ε-triiron nitride
functional: DFT-LDA
net magnetization: 1.30 μB/atom
measured: net moment = 1.5 μB/atom

Rb2PbHfSe4 [P2/m]
functional: r2SCAN meta-GGA
computed band gap: 0.87 eV

Mn₆SSe₄Te [P3m1, trigonal], on the lattice of Zn6SSe4Te
functional: DFT (PBEsol)
net magnetization: 2.35 μB/atom

Bi₄Cd₄Sr₃BaS₂ [Amm2, orthorhombic]
functional: r2SCAN meta-GGA
D(E) averaged from about 0.4 eV below to about 0.4 eV above E_F: 0.315 states/eV per atom

Ba2SrWS6 [C2/m]
functional: r2SCAN meta-GGA
effective mass of electrons: 0.47 m0

Bi₂CN₂O₂ [P6₃/mmc, hexagonal]
functional: DFT (PBEsol)
cell volume per atom: 15.5 Å3/atom

ReMoS₂Te₂ [Cm, monoclinic], +1.2% shear strain between [001] and [010]
functional: HSE03
computed band gap: 0.00 eV

PdS₂Br₆ [P1̄, triclinic], on the lattice of PdSe2Br6
functional: DFT-LDA
effective mass of electrons: 1.58 m0

Heusler PbPd₂Sc
functional: HSE06 hybrid DFT
computed band gap: 0.00 eV

IrFe₂ [C2/m, monoclinic]
functional: r2SCAN meta-GGA
D(E) averaged from about 0.2 eV below to about 0.2 eV above E_F: 0.693 states/eV per atom
DOS spin polarization near E_F: -25.51 %
max. atomic spin moment m_s: 2.997 Bohr magnetons

CoNiSi2 [Pmc21], +1% biaxial strain in the (001) plane
functional: WC
D(E) averaged from about 0.2 eV below to about 0.2 eV above E_F: 0.336 states/eV per atom

Cr₂C (dichromium carbide) [Fddd, orthorhombic], -4.5% biaxial strain in the (001) plane, other dimensions held
functional: r2SCAN meta-GGA
average nearest-neighbor distance ⟨d_NN⟩: 2.046 Å
distance from carbon to the closest atom in its first coordination shell: 2.011 Å
maximum first-shell bond length around carbon: 2.114 Å

Pb₂MgI₆ [C2/m, monoclinic]
functional: rev-vdW-DF2
cell volume per atom: 40.1 Å3/atom

Nb3Pt [Pm-3n], on the lattice of Hf3Pt
functional: HSE06 hybrid DFT
D(E) averaged from about 0.2 eV below to about 0.2 eV above E_F: 0.991 states/eV per atom

Ga₂Fe₆N [Fm3̄m, cubic]
functional: r2SCAN meta-GGA
net magnetization: 1.65 μB/atom

SrMgAg2Au3 [C2], on the lattice of CaMgAg2Au3
functional: r2SCAN meta-GGA
average nearest-neighbor distance ⟨d_NN⟩: 2.798 Å
average Sr-site bond length (20 nearest neighbors): 3.471 Å